First-principles data

Sr₂Ir in Fm3̄m by DFT-r2SCAN → volume 31.3 Å³/atom
TiNbCoAl5 in P4/mmm by BEEF-vdW → volume 15.2 Å³/atom
SrRu₂GeAs in I4mm, (001) biaxial strain, ε = +2% by DFT-r2SCAN → volume 19.6 Å³/atom
Ti₂WSi₂ in P4/mbm by AM05 → volume 14.4 Å³/atom
CuGe₂Sb₂As in Cm by DFT-HSE06 → volume 25.7 Å³/atom
TaNbW₂BC in P1 by SG4 → volume 13.2 Å³/atom
Sc₂S in P4/nmm by HSE03 → volume 20.4 Å³/atom
zinc-blende mercury selenide, (111) biaxial strain, ε = -3% by DFT-PBEsol → volume 28.0 Å³/atom; vs expt.: unstrained HgSe (F-43m): volume 27.98 Å³/atom (diffraction)
Sc₃In₂Al₂N₇ in R3̄m, (0001) biaxial strain, ε = -1% by PET-OMat-S (machine-learned potential) → volume 10.9 Å³/atom
Ta₃V₂CN₄ in P6̄m2 by DFT-PBEsol → volume 9.9 Å³/atom
Al₃PAs₂ in I4̄m2, (110) biaxial strain, ε = -0.8% by DFT-PBEsol → volume 21.9 Å³/atom
MgYInCu in F4̄3m by DFT-PBEsol → volume 20.5 Å³/atom